| Compound | Space group | Case | measured | Functional | Remark | Average volume per atom [A^3/atom] |
|---|---|---|---|---|---|---|
| InZnAgZr | #35 | - | - | DFT-HSE06 | - | 19.0 |
| MoSTe | #160 | -1% biaxial strain parallel to (0001) | - | r2SCAN+D3(BJ) | - | 20.8 |
| Cu2AlBSe4 | I-4 | -3% uniaxial strain along [001] | - | DFT-r2SCAN | - | 19.1 |
| PbZnAg₂S₄ | #82 | -1.5% biaxial strain parallel to (001) | - | PET-OMat-S (machine-learned potential) | - | 24.1 |
| Al₃Pt₂Y | #191 | - | - | DFT-PBEsol | - | 17.2 |
| BiYF6 | Fm-3m | - | - | DFT (LDA) | - | 20.8 |
| Al₂NP | #8 | -2% axial strain in the [100] direction | - | PET-OMAD-S (machine-learned potential) | - | 14.5 |
| Al₃Ru₂Ca | #123 | - | - | PET-OMAD-S (machine-learned potential) | - | 16.1 |
| CaTiZnGa | F-43m | - | - | TPSS | - | 19.1 |
| Zr₂ScMg | #99 | - | - | AM05 | - | 22.5 |
| Ca₄CsAs₃ | #123 | - | - | DFT-r2SCAN | - | 36.4 |
| AuK₂Rb₂ICl₂ | #10 | - | - | rev-vdW-DF2 | - | 38.7 |
| tetragonal zirconium oxide | - | - | volume 11.16 Å³/atom (diffraction) | AM05 | - | 11.1 |
| Sr2Cu | Pnnm | - | - | MS-PBEl | - | 41.4 |
| GaIn₂Ru₆Nb₃ | #71 | - | - | DFT-r2SCAN | - | 15.5 |
| Ba2Mg2Al | C2/m | - | - | DFT-HSE06 | - | 35.7 |
| VNa₂KO₄ | #121 | 5 GPa | - | r2SCAN+D3(BJ) | - | 13.4 |
| CdAu₄Ni | #123 | - | - | DFT-HSE06 | - | 16.7 |
| Ca₂SiO₄ (calcium orthosilicate) | #70 | - | Ca2SiO4 (P21/c): volume 12.36 Å³/atom (diffraction) | MS0 | - | 13.3 |
| B27 titanium monosilicide | - | +0.8% biaxial strain parallel to (100) | - | PET-MAD-S 1.6 (machine-learned potential) | - | 15.0 |
| ZnS (zinc(II) sulfide) | #186 | 2.5 GPa | ZnS (4-layer polytype, P63mc) at ambient pressure: volume 19.81 Å³/atom (diffraction) | DFT-PBEsol | - | 18.7 |
| ZrHfBa₂O₆ | #225 | -3% biaxial strain parallel to (001) | - | DFT-PBEsol | - | 13.8 |
| Zr2TaNbGe2 | Immm | +3% biaxial strain in the (001) plane | - | DFT-r2SCAN | - | 19.4 |
| AgCuCdGeSe4 | I-4 | - | - | DFT-HSE06 | - | 25.0 |
| KClF₂ | #166 | - | - | DFT-HSE06 | doubtful: the cell's symmetry or starting geometry may have kept it from a lower structure | 23.4 |
| In₅P₂As₃ | #119 | - | - | PET-OMat-S (machine-learned potential) | - | 28.3 |
| SrGeF₆ (strontium hexafluorogermanate) | #225 | -2.4% biaxial strain parallel to (111) | - | DFT-r2SCAN | - | 18.4 |
| MgAt₂ | #137 | - | - | rVV10 | - | 43.2 |
| RbKAgAs | P21/m | - | - | DFT (LDA) | - | 28.7 |
| FeMnCo₂ | #123 | - | - | r2SCAN+rVV10 | - | 11.4 |
| Al₅GaPAs₅ | #156 | -1.2% biaxial strain parallel to (0001) | - | DFT-PBEsol | - | 22.0 |
| Ti₄Hf₂CN₃ | #5 | - | - | PET-OMat-S (machine-learned potential) | - | 12.7 |